{"compound": "TiNiGe2", "space_group": "No. 31", "system": "(100)-oriented surface, 7.7 Å film", "method": "DFT (r2SCAN)", "work function φ [eV]": 4.42}
{"compound": "Ru", "space_group": "Fm-3m", "system": "(111) surface, 10.9 Å film", "method": "DFT (PBEsol)", "mean density of states in a window of roughly ±0.2 eV centred on E_F [states/eV per atom]": 1.238}
{"compound": "wurtzite ZnS", "space_group": "No. 186", "system": "neutral Li interstitial, 36-atom cell, S-rich", "method": "DFT (r2SCAN)", "ΔE_f [eV]": 1.41}
{"compound": "gamma-AlH3", "method": "SevenNet-0+D3(BJ) (machine-learned potential)", "volume [Å^3/atom]": 9.3, "experimental value": "volume 9.52 Å³/atom (293 K, diffraction)"}
{"compound": "B3C6P2N", "space_group": "No. 1", "method": "DFT (PBEsol)", "electron effective mass m* [m₀]": 0.80}
{"compound": "TaMoSe4", "space_group": "Pmmn", "system": "sheet, 1 layer", "method": "PBE+D3(BJ)", "work function φ [eV]": 5.39}
{"compound": "LiAg3", "space_group": "P63/mmc", "system": "(10-10) surface, 9.8 Å film", "method": "DFT (PBEsol)", "remark": "doubtful", "DOS at the Fermi level [states/eV per atom]": 0.323}
{"compound": "Ge2BiSbTe5", "space_group": "No. 8", "system": "(010)-oriented surface, 12.3 Å film", "method": "hybrid DFT (HSE06)", "remark": "doubtful: the k-mesh, or the interpolation on it, may be too coarse", "ionisation energy [eV]": 5.12}
{"compound": "In2AlSb3", "space_group": "No. 156", "system": "(11-20)-oriented surface, 9.1 Å film", "method": "DFT (r2SCAN)", "ionisation energy [eV]": 4.91}
{"compound": "Li7ZnSi4", "space_group": "No. 8", "system": "middle pair", "method": "DFT-LDA", "mean density of states in a window of roughly ±0.4 eV centred on E_F [states/eV per atom]": 0.205}
{"compound": "InAl2Sb3", "space_group": "No. 119", "system": "neutral Sb-on-Al antisite, 30-atom cell, from the pure elements", "method": "TPSS", "remark": "doubtful: it includes the strain energy of another functional's geometry", "ΔE_f [eV]": 1.56}
{"compound": "Nb2W2S5Se3", "space_group": "P3m1", "system": "neutral S-on-W antisite (next to 3 S and 3 Se), 36-atom cell, from the pure elements", "method": "DFT-LDA", "remark": "doubtful: it includes the strain energy of another functional's geometry", "ΔE_f [eV]": 5.13}
{"compound": "MgTaN2", "space_group": "No. 123", "system": "(110)-oriented surface, 4.4 Å film", "method": "DFT (PBEsol)", "mean density of states in a window of roughly ±0.2 eV centred on E_F [states/eV per atom]": 0.276}
{"compound": "ordered AlP0.5As0.5", "space_group": "No. 160", "system": "(11-20)-oriented surface, 9.9 Å film", "method": "hybrid DFT (HSE06)", "E_vac − E_CBM [eV]": 4.47}
{"compound": "rock-salt HfN", "space_group": "Fm-3m", "method": "DFT (PBE)", "mean density of states in a window of roughly ±0.2 eV centred on E_F [states/eV per atom]": 0.299, "average electron speed at the Fermi level [10⁵ m/s]": 11.03}
{"compound": "LiYAlSi2", "space_group": "No. 44", "system": "(100)-oriented surface, 8.1 Å film", "method": "DFT (PBE)", "surface energy γ [J/m²]": 0.98}
{"compound": "ordered ScGa0.5Al0.5O3", "space_group": "No. 146", "system": "substitutional Sn on the Ga site, 1 in 4", "method": "DFT (PBEsol)", "substitutional energy [eV]": 2.57}
{"compound": "Fe2Co", "space_group": "No. 69", "system": "(001)-oriented surface, 12.1 Å film", "method": "EAM (force field)", "surface energy γ [J/m²]": 1.53}
{"compound": "ordered GaTe0.25Se0.25S0.5", "space_group": "No. 8", "system": "2D slab, 1 layer", "method": "rev-vdW-DF2", "formation energy [eV per atom]": -0.50}
{"compound": "InGaAsN", "space_group": "No. 26", "method": "DFT (PBEsol)", "average nearest-neighbor distance around As (CN = 4) [Å]": 2.523}
{"compound": "ordered Zr0.5Ti0.5Se2", "system": "2D slab", "method": "WC", "remark": "doubtful: the average over energy may be far from the value at the Fermi level itself, and can even change the other way", "mean density of states in a window of roughly ±0.4 eV centred on E_F [states/eV per atom]": 0.199}
{"compound": "Mo2As2O", "space_group": "No. 166", "system": "(0001)-oriented surface, 12.6 Å film", "method": "DFT (PBEsol)", "work function φ [eV]": 4.80}
{"compound": "ordered Sb2S0.5SeTe1.5", "system": "2D slab", "method": "PBE+D3(BJ)", "remark": "doubtful", "ionisation energy [eV]": 4.86}
{"compound": "Nb3Ag", "space_group": "No. 10", "system": "neutral Ag-on-Nb antisite (site 1 of 2), 32-atom cell", "method": "DFT (PBEsol)", "mean density of states in a window of roughly ±0.4 eV centred on E_F [states/eV per atom]": 0.824}